DFT results

1. mullite-type BiMn<sub>2</sub>O<sub>5</sub>: PBE+U bulk modulus 123 GPa [observed: bulk modulus = 138 GPa (synchrotron powder XRD in diamond anvil cell)]
2. galena (lead sulfide) (Fm-3m, #225): r2SCAN+rVV10 bulk modulus 61 GPa [observed: bulk modulus = 51 GPa (alpha, rock salt (B1), angle-dispersive powder XRD in DAC)]
3. BaV2O6·H2O (P212121): r²SCAN bulk modulus 34 GPa
4. α-arsenic telluride: r2SCAN+rVV10, Reuss's bound, as under hydrostatic pressure bulk modulus 23 GPa [observed: bulk modulus = 24 GPa (powder, high-pressure X-ray diffraction)]